Calculated properties

Compound; Symmetry; Case; Theory; Remark; Result; experiment
orthorhombic TiWAl; Fmm2; -; PET-OMat-S (machine-learned potential); without LO-TO splitting; highest optical phonon frequency at Γ 337 cm^-1; -
Heusler MnNi2Sn; Fm-3m; (110) surface, 4.2 Å film; DFT (r2SCAN); -; "mean density of states in a window of roughly ±0.2 eV centred on EF 0.696 states/eV per atom; DOS spin polarization near EF 0.19 %; largest atomic spin magnetic moment 3.892 μ_B"; -
wurtzite MgTe; P63mc; Al substituting for Mg, 1 in 18; DFT (PBE); -; substitution energy E_sub 2.1 eV; -
SnSi2S3O3; P1; -; rSCAN; doubtful: it includes the strain energy of another functional's geometry; enthalpy of formation -1.5 eV/atom; -
rhombohedral ReAg2Cl6; R-3; -; rev-vdW-DF2; -; volume 23 Å³/atom; volume 23.19 Å³/atom (293 K, diffraction)
monoclinic VW2Ge3Si3; Cm; point defect As_Si (next to 2 Ge, 3 Si, 2 V and 3 W), 1 in 9; r2SCAN+SOC; doubtful: it includes the strain energy of another functional's geometry; substitution energy E_sub 0.5 eV; -
orthorhombic GeAsSe; Pnna; sheet, 3 layers; HSE06@PBE; -; electron affinity χ 3.8 eV; -
PdNiGeSi; P21/m; (010) surface, 6.9 Å film; DFT (PBEsol); -; "mean distance to the closest neighbouring atom 2.302 Å; vertical distance between the film's topmost and bottommost nuclei 5.267 Å; minimum nearest-neighbour distance 2.231 Å"; -